Calculated properties

When NbHfCN (P3m1, trigonal) is calculated with DFT-PBEsol, the ρ(300 K) is 24.0 μΩ-cm.
When orthorhombic calcium dibromide is calculated with DFT-PBEsol, the density is 3.466 g/cm3, the average nearest-neighbor distance ⟨d$_{NN}$⟩ is 2.870 angstrom, the a is 6.502 angstrom, the unit-cell edge length b is 6.851 angstrom, the cell parameter along the c axis is 4.300 angstrom and the avg. NN distance at the Br site (3 neighbors) is 2.877 angstrom. As measured, it has a density of 3.38 g/cm³ (298 K) and a = 6.584, b = 6.871, c = 4.342 Å (diffraction, on the paper's own axes).
We ran DFT-PBEsol on 2H-SiGe and found that its electron band mass is 0.27 m_0.
When antifluorite dimagnesium silicide (-2.4% equibiaxial strain in (001)) is calculated with DFT (LDA), the volume is 19.7 Å³ per atom. Experiment gives unstrained Mg2Si (Fm-3m) a volume of 21.22 Å³/atom (diffraction).
We ran DFT (LDA) on hexagonal trinickel nitride and found that its calculated bandgap is 0.00 eV.
We ran DFT-r2SCAN on Zn$_5$Ca (P6/mmm, hexagonal) and found that its volume is 17.0 Å³ per atom.
We ran RPBE on B1 columbium carbide and found that its electronic density of states near the Fermi level (within about 0.2 eV) is 0.377 states/eV per atom, its mean carrier speed at the Fermi energy is 7.929 10⁵ m/s, its ħω_p (directional average) is 7.382 eV and its direction-averaged resistivity scaling figure of merit (ρ$_{0λ}$) is 7.234 10⁻¹⁶ Ω m².
When 3R-LaCuO$_2$ is calculated with DFT-PBEsol, the density is 5.501 g/cm3, the average nearest-neighbor distance ⟨d$_{NN}$⟩ is 1.952 angstrom, the a is 3.819 angstrom and the avg. NN distance at the La site (6 neighbors) is 2.424 angstrom. Measurements on LaCuO2 (R-3m) find a = 3.833, c = 17.092 Å (delafossite).